According to r2SCAN+rVV10, Sr4SnSe5 (I4) has a second-order elastic constant C<sub>11</sub> of 101 GPa, a second-order elastic constant C<sub>12</sub> of 24.4 GPa, a second-order elastic constant C<sub>13</sub> of 12.8 GPa, a second-order elastic constant C<sub>33</sub> of 102 GPa, a second-order elastic constant C<sub>44</sub> of 18.6 GPa and a second-order elastic constant C<sub>66</sub> of 30.1 GPa. At the r2SCAN+rVV10 level, monoclinic Ba<sub>5</sub>P<sub>2</sub> (C2/c) shows a 5p-projected electron count per Ba site in the occupied bands of 6.0, a mean energy of the filled barium 5p states measured from the Fermi level of -14.51 eV, a 3p-projected electron count per P site in the occupied bands of 4.9 and a mean energy of the filled phosphorus 3p states measured from the Fermi level of -2.34 eV. According to DFT-r2SCAN, La3Ag5Zn6 (Immm) has a volume-normalised absorption cross-section of a small spherical particle in water over 400–700 nm of 24 μm²/μm³ and a volume-normalised absorption cross-section of a small spherical particle in water over 700–1350 nm of 4.2 μm²/μm³. According to DFT-r2SCAN, trigonal AgPtIrO<sub>6</sub> (P-31c) has an elastic shear modulus of 35.5 GPa, a modulus of elasticity of 95.6 GPa, a Poisson's ratio σ of 0.34, a ρ<sub>calc</sub> of 9.03 g/cm^3, a K of 85.3 GPa and an elastic anisotropy (universal index) of 2.9. At the DFT-r2SCAN level, Rb3Sr(PO4)2 (C2/m) shows a mean Rb Bader volume of 25.2 Å3, a mean Sr Bader volume of 16.6 Å3, a mean P Bader volume of 2.8 Å3 and a mean O Bader volume of 17.4 Å3. At the DFT-r2SCAN level, Y2IrAu3Al4 (P-4m2) shows an imaginary part of the dielectric constant due to interband transitions at 3 eV of 9.2 and an imaginary part of the dielectric constant due to interband transitions at 5 eV of 7.3. At the r2SCAN+rVV10 level, orthorhombic Cs<sub>5</sub>BiO<sub>4</sub>F<sub>2</sub> (Amm2) shows an average electron effective mass of 1.00 mₑ. In the lab, MnO(OH) (P21/c) shows a bulk modulus of 86 GPa (powder, synchrotron X-ray diffraction in a diamond anvil cell to 12.7 GPa). According to r2SCAN+U, γ-manganese oxyhydroxide has a bulk elastic modulus of 109 GPa. According to DFT-r2SCAN, orthorhombic Sr<sub>6</sub>In<sub>5</sub>Ga (Cmmm) has an optical dielectric constant (real part, 633 nm) of -8.9 and an imaginary permittivity ε″ at 633 nm of 9.3. According to DFT-r2SCAN, cubic Ni<sub>3</sub>PtN (Pm-3m) has a 3d-projected electron count per Ni site in the occupied bands of 8.6, a mean energy of the filled nickel 3d states measured from the Fermi level of -1.92 eV, a 5d-projected electron count per Pt site in the occupied bands of 9.2, a mean energy of the filled platinum 5d states measured from the Fermi level of -2.88 eV, a 2p-projected electron count per N site in the occupied bands of 4.3 and a mean energy of the filled nitrogen 2p states measured from the Fermi level of -6.39 eV. At the DFT-HSE06 level, tetragonal KCrBr<sub>2</sub>F (P4/mmm) shows a max abs(m) in Cr atomic spheres of 3.08 μB. According to DFT-r2SCAN, monoclinic Sr<sub>2</sub>AgGa (P2<sub>1</sub>/m) has a volume-normalised absorption cross-section of a small spherical particle in water over 400–700 nm of 35 μm²/μm³ and a volume-normalised absorption cross-section of a small spherical particle in water over 700–1350 nm of 6.8 μm²/μm³. At the r2SCAN+rVV10 level, rhombohedral HgCd<sub>4</sub>Te<sub>5</sub> (R3m) shows an energy separation between the two highest valence bands of 0.00 eV. According to r2SCAN+U, monoclinic CuMgMn<sub>3</sub>O<sub>8</sub> (C2/m) has an E<sub>hull</sub> of 48 meV atom⁻¹ and a ρ<sub>calc</sub> of 4.43 g/cm^3. At the DFT-r2SCAN level, tetragonal Mg<sub>2</sub>TiAl<sub>5</sub> (I4/mmm) shows a width of the hyperbolic frequency range of 0.00 eV and an average imaginary part of the interband relative permittivity (800–2500 nm) of 46. According to DFT-r2SCAN, tetragonal MgNiP (P4/nmm) has an elastic shear modulus of 62.0 GPa, a modulus of elasticity of 158 GPa, a Poisson's ratio σ of 0.27, a ρ<sub>calc</sub> of 4.51 g/cm^3, a K of 116 GPa and an elastic anisotropy (universal index) of 0.13. According to r2SCAN+rVV10, monoclinic Ca<sub>5</sub>PbBr<sub>12</sub> (C2/m) has an average electron effective mass of 1.50 mₑ. At the r2SCAN+rVV10 level, GeB2O5 (P1) shows a bulk elastic modulus of 28 GPa. According to DFT-r2SCAN, Zr3Se (Pnma) has a Fermi-level DOS projected onto Zr 4d orbitals (per eV per Zr atom) of 0.71 and a Fermi-level DOS projected onto Se 4p orbitals (per eV per Se atom) of 0.048. At the DFT-r2SCAN level, Ti3Rh (Immm) shows a reflectance (λ = 450 nm) of 51 %, a reflectance (λ = 550 nm) of 58 %, a reflectance (λ = 633 nm) of 63 % and a reflectance (λ = 650 nm) of 63 %. According to r2SCAN+U, orthorhombic Ni<sub>5</sub>MnO<sub>4</sub>(BO<sub>3</sub>)<sub>2</sub> (Pmc2<sub>1</sub>) has a plasma frequency ω<sub>p</sub> of 0.99 eV, a r.m.s. Fermi speed of 1.30 ×10⁵ m/s, a λ × ρ<sub>0</sub> of 76.3 ×10⁻¹⁶ Ω m², a plasma frequency along the direction where it is lowest of 0.69 eV, a plasma frequency along the direction where it is highest of 1.34 eV and a ρ × λ (best axis) of 50.5 ×10⁻¹⁶ Ω m². At the DFT-r2SCAN level, La6AgAu3 (P21/m) shows an electric field gradient V<sub>zz</sub> at Ag of 7.27 ×10²¹ V/m² and a silver electric field gradient (EFG) asymmetry parameter of 0.57. At the DFT-r2SCAN level, CaPd4Bi (F-43m) shows a reflectance (λ = 450 nm) of 52 %, a reflectance (λ = 550 nm) of 59 %, a reflectance (λ = 633 nm) of 64 % and a reflectance (λ = 650 nm) of 62 %. According to r2SCAN+rVV10, rhombohedral Bi<sub>2</sub>SbTe (R-3m) has a mean Bi Bader volume of 30.1 Å3, a mean Sb Bader volume of 33.0 Å3 and a mean Te Bader volume of 36.1 Å3.